Simulation summary

compound & symmetry & system & theory & remark & result & experimental value \\
\hline
trigonal ordered Ge$_{0.25}$Si$_{0.75}$O$_2$ & P321 & P321 site ordering, fraction of unlike pairs = 12% & SevenNet-0+D3(BJ) (machine-learned potential) & - & volume 16.2 Å³/atom & - \\
rhombohedral YCrO$_3$ (yttrium orthochromite) & R$\bar{3}$c & - & LDA & not the ground state; doubtful & highest spin moment of any atom 2.653 μB & YCrO3 (orthorhombic perovskite, Pnma): ordered moment = 3 μB (for Cr, neutron diffraction) \\
rhombohedral MnCoS$_2$ & R$\bar{3}$m & - & WC & - & calculated bandgap energy 0.00 eV & - \\
SiGe7 & Cm & +2% biaxial strain in the (010) plane, other dimensions held & PBE & - & DOS near E$_F$ (about ±0.2 eV) 0.032 states/eV per atom; E$_{strained}$ − E$_{unstrained}$ 9.016 meV per atom; mean in-plane stress σ$_∥$ (positive = tensile) 2.962 GPa & - \\
MnNiAs2 & P-3m1 & -1.2% biaxial strain in the (0001) plane & optB88-vdW & not the ground state & DOS near E$_F$ (about ±0.2 eV) 0.572 states/eV per atom; ⟨v$_F$⟩ 4.725 10⁵ m/s; spin polarisation in the vicinity of the Fermi level -24.01 %; highest spin moment of any atom 2.441 μB & - \\
orthorhombic ordered Zr$_{0.5}$Ti$_{0.5}$WSi$_2$ & Pmm2 & - & LDA & - & enthalpy of formation -0.32 eV per atom & - \\
KAlSiO4 & P31c & - & rSCAN & - & conduction-band effective mass 0.50 m_e & - \\
tetragonal TiHfCN & P4/mmm & - & PBEsol & without LO-TO splitting & highest optical phonon frequency at Γ 620 cm^-1 & - \\
ordered MoS$_{1.5}$Te$_{0.5}$ & - & free-standing 2D crystal, -3% equibiaxial in-plane strain & GLLB-SC & doubtful & conduction-band effective mass 0.99 m_e & - \\
orthorhombic MoTi$_2$Al$_6$ & C222 & - & PET-OMat-S (machine-learned potential) & - & lowest optical-branch frequency at the BZ center (negative for an imaginary mode) -79.99 cm^-1 & - \\
trigonal ordered Ge$_{0.5}$Si$_{0.5}$C & P3m1 & ε$_{biax}$ = +1.2% in the (11$\bar{2}$0) plane & MACE-MPA-0 (machine-learned potential) & - & volume 11.7 Å³/atom & - \\
Ga$_2$Pb$_2$SrZr & Amm2 & - & PBEsol & - & DOS near E$_F$ (about ±0.2 eV) 0.527 states/eV per atom & - \\
tetragonal BaTiO3 & P4mm & +0.5% uniaxial strain along [001] & PBEsol & - & E$_{strained}$ − E$_{unstrained}$ 0.046 meV per atom; uniaxial stress (+ tensile, − compressive) 0.457 GPa & - \\
FeSi-type cobalt monosilicide & - & ε$_{biax}$ = +0.5% in the (001) plane & PBEsol & - & volume 10.7 Å³/atom & - \\
wurtzite ZnS & P63mc & - & PBE & - & lowest optical-branch frequency at the BZ center (negative for an imaginary mode) 67.53 cm^-1 & - \\
rhombohedral In$_5$Ga$_2$P$_4$As$_3$ & R3m & ε$_{biax}$ = +3% in the (11$\bar{2}$0) plane & PBE & - & volume 27.3 Å³/atom & - \\
trigonal Ca$_3$SnCl$_8$ & P3m1 & - & HSE06@PBE & - & calculated bandgap energy 3.44 eV & - \\
BaMgSe2 & R-3m & at 2 GPa & PBE+D4 & - & calculated minimum direct band gap 2.099 eV & - \\
orthorhombic ordered Al$_{0.5}$Ga$_{0.5}$As & Ima2 & - & PBE & - & volume 23.6 Å³/atom & - \\
monoclinic ordered Sn$_{0.5}$Si$_{0.5}$O$_2$ & P2$_1$ & - & rigid-ion Morse (force field) & doubtful: it relaxed to a cell whose proportions differ from the given one's by over 8% & Voigt–Reuss–Hill shear modulus 30.19 GPa; Young's modulus E in the Hill approximation 62.75 GPa; polycrystalline Poisson's ratio ν (Hill average) 0.039; v$_L$ (polycrystal) 3.957 km s⁻¹; speed of sound (shear waves, polycrystal) 2.740 km s⁻¹; Debye temperature (elastic) 363.8 K & - \\
trigonal Hf$_2$ZrO$_6$ & P$\bar{3}$m1 & pressure: 10 GPa & r2SCAN & - & relative change in volume ΔV/V$_0$ -3.377 % & - \\
monoclinic BiSbO$_4$ (bismuth antimonate) & P2$_1$/c & ε$_{biax}$ = -4.5% in the (001) plane & PBE & - & calculated bandgap energy 1.66 eV & - \\
polar orthorhombic hafnium dioxide & Pca2$_1$ & (001) biaxial strain, ε$_∥$ = +3%, ε$_⊥$ = 0 & PBEsol & - & average nearest-neighbour interatomic distance 2.071 Å; min. O–1NN distance 2.053 Å; d$_{max}$ from O to its first coordination shell 2.389 Å & - \\
MoRh & R-3m & - & PBE & - & DOS near E$_F$ (about ±0.2 eV) 0.943 states/eV per atom; ⟨v$_F$⟩ 5.832 10⁵ m/s; Drude plasma energy ħω_p averaged over directions 8.119 eV; Drude ħω_p (ab-plane component) 8.626 eV; Drude ħω_p (c-axis component) 6.997 eV; bulk resistivity × MFP, directional mean 5.104 10⁻¹⁶ Ω m² & - \\
monoclinic PbCrSi & C2 & - & LDA & - & DOS near E$_F$ (about ±0.2 eV) 0.850 states/eV per atom; spin polarisation in the vicinity of the Fermi level 19.90 %; highest spin moment of any atom 1.799 μB & - \\
orthorhombic LaAu & Cmcm & strained +2.25% in shear between [100] and [001] & PBE & - & calculated bandgap energy 0.00 eV & - \\
tetragonal KYTi$_2$O$_6$ & I$\bar{4}$2m & - & AM05 & - & conduction-band effective mass 1.12 m_e & - \\
hexagonal AlBAs$_2$ & P$\bar{6}$m2 & - & PBE+D3(BJ) & - & volume 21.3 Å³/atom & - \\
fcc nickel & - & - & PBE & - & elastic stiffness constant C$_{12}$ 158.7 GPa; elastic stiffness constant C$_{44}$ 132.1 GPa; highest spin moment of any atom 0.714 μB; polycrystalline Poisson's ratio ν (Hill average) 0.290; v$_L$ (polycrystal) 6.069 km s⁻¹; speed of sound (shear waves, polycrystal) 3.298 km s⁻¹ & C12 = 154.9 GPa (single crystal, 300 K), C44 = 124.7 GPa (single crystal, 293 K, adiabatic), ordered moment = 0.6 μB (for Ni, reduced to saturation at 0 K), Poisson's ratio = 0.31 (polycrystal, 295 K), longitudinal speed of sound = 5600 m/s (298 K), transverse speed of sound = 3 km/s (isotropic) \\
WIrO6 & P4/mmm & - & AM05 & doubtful: the pseudopotential, basis or grid may have caused an error & DOS near E$_F$ (about ±0.2 eV) 0.661 states/eV per atom & - \\
B27 iron monoboride & - & treated as non-magnetic & PBE & - & volume 7.8 Å³/atom & FeB (Pnma): volume = 8.23 Å³/atom (300 K, diffraction) \\
rhombohedral Hf$_2$Zr$_2$CN$_3$ & R$\bar{3}$m & - & r2SCAN & - & DOS near E$_F$ (about ±0.2 eV) 0.284 states/eV per atom & - \\